Calculated properties

Compound	Space group	System	Method	Volume [Å³ per atom]	lab value
L12 Au3Cu	-	-	r2SCAN	16.1	volume 15.58 Å³/atom (diffraction)
monoclinic YScAlN3	C2/m	under 1.5 GPa	PET-OMAD-S (machine-learned potential)	11.3	-
Pd5CoSi2Ge	Amm2	-1% uniaxial strain along [100]	PBEsol	13.7	-
zinc-blende FeN	F-43m	+1% biaxial strain in the (001) plane	PBE	9.5	unstrained FeN (F-43m): volume 9.99 Å³/atom (diffraction)
geikielite (MgTiO3)	R-3	-	LDA	10.0	volume 10.25 Å³/atom (diffraction)
WMoN2	P-3m1	-1.5% uniaxial strain along [1-100]	PET-OMat-S (machine-learned potential)	10.1	-
rhombohedral Hf3Si3N8	R3	-	PET-OMAD-S (machine-learned potential)	11.6	-
TiNb2TaSi4	Pmm2	-	PET-MAD-S 1.6 (machine-learned potential)	15.6	-
monoclinic Ta3WC2N2	Cm	(100) in-plane biaxial strain of -2.4%	PET-OMAD-S (machine-learned potential)	10.3	-
tetragonal MnFeCo6	P4/mmm	under 6 GPa	MEAM (force field)	10.9	-
CuAu-ordered GaSb0.5As0.5	-	-	r2SCAN	25.7	-
monoclinic ordered Al0.5Ga1.5O3	Cm	-	GFN1-xTB (tight binding)	11.1	-
TaVO5	I4mm	at 2 GPa	PBEsol	16.8	TaVO5 (Pnma) at ambient pressure: volume 16.19 Å³/atom (diffraction)
cubic Sn	Pm-3m	-	r2SCAN	28.5	Sn (I41/amd): volume 27.05 Å³/atom (diffraction)
trigonal Sn2Re2S7Se	P3m1	-	PBE+D3(BJ)	19.9	-
rhombohedral ordered Sn1.5Ge1.5N4	R3	-	SevenNet-0 (machine-learned potential)	13.6	-